{"formula": "Ga2Lu", "sg": "P6/mmm, #191", "xc": "r2SCAN meta-GGA", "mean atomic volume [Å3/atom]": 19.6}
{"formula": "ZnRaSbP", "sg": "P4/nmm, #129", "xc": "r2SCAN+rVV10", "net magnetic moment μ [Bohr magnetons per atom]": 0.00}
{"formula": "trisodium yttrium hexafluoride", "sg": "P2_1, #4", "xc": "r2SCAN meta-GGA", "heat of formation [eV atom⁻¹]": -3.52}
{"formula": "Co2HfB2", "sg": "I4/mmm, #139", "xc": "DFT (PBEsol)", "phonon-limited electrical resistivity at 300 K in the lowest-resistivity direction [uOhm cm]": 4.63, "ratio of the resistivity along the least conductive direction to that along the most conductive": 2.30, "300 K nanowire resistivity for a square cross section 8 nm on a side [uOhm cm]": 10.6}
{"formula": "Al2Na2Sb2O7", "sg": "P-3m1, #164", "xc": "a calculation of effective masses (r2SCAN on HSE06's structure, without spin-orbit coupling)", "lowest hole effective mass in any crystal direction [m_e]": 0.90, "effective hole mass mh* along the direction of largest mass [m_e]": 4.90, "energy separation to the next band at the valence band maximum [eV]": 0.37, "minimum CB to CB+1 separation ΔE_min around the CBM [eV]": 1.46, "minimum VB1–VB2 splitting over states near the VBM [eV]": 0.28}
{"formula": "OsSbP", "sg": "Pmn21", "xc": "r2SCAN meta-GGA", "remark": "without LO-TO splitting", "ω_max(Γ) [cm⁻¹]": 449}
{"formula": "iron difluoride", "sg": "Pbca, #61", "xc": "r2SCAN+U", "maximum local moment m_max [Bohr magnetons]": 3.47, "saturation magnetisation μ_0M_s [T]": 0.00, "energy of the lowest non-ferromagnetic order relative to the ferromagnetic state [meV per magnetic atom]": -15, "experiment": "FeF2 (P42/mnm): ordered moment 4 μB (for Fe, 23 K); FeF2 (amorphous): saturation moment per atom 1.3 μB (film, approximate; saturated at high field, below 21 K, magnetization)"}
{"formula": "CdTl2As2Te5", "sg": "P3m1, #156", "xc": "HSE06 with spin-orbit coupling", "Eg (HSE06+SOC) [eV]": 0.24, "spin splitting at the top of the valence band with the HSE06 hybrid functional [meV]": 83, "HSE06 spin splitting at the conduction band minimum [meV]": 30, "Rashba spin-orbit coupling parameter at the bottom of the conduction band in HSE06 [eV Å]": 1.21, "HSE06 single-axis weight of the spin polarisation at the bottom of the conduction band [%]": 50, "overall proportion of CBM spin polarization along one axis from HSE06 [%]": 50}
{"formula": "B20 TcSi", "xc": "r2SCAN meta-GGA", "resistivity ρ at 300 K [uOhm cm]": 68.1}
{"formula": "Ni2Fe3B4", "sg": "Immm, #71", "xc": "r2SCAN meta-GGA", "shear modulus G [GPa]": 122, "elastic modulus [GPa]": 306}
{"formula": "HfCuNaSe3", "sg": "Cmcm, #63", "xc": "r2SCAN+rVV10", "mean atomic volume [Å3/atom]": 21.3, "experiment": "HfCuNaSe3 (Pnma): volume 22.00 Å³/atom (diffraction)"}
{"formula": "TlPb6S7", "sg": "R-3", "xc": "PBEsol with the coupling to phonons", "electronic heat capacity coefficient γel [mJ/(mol K²)]": 15.75}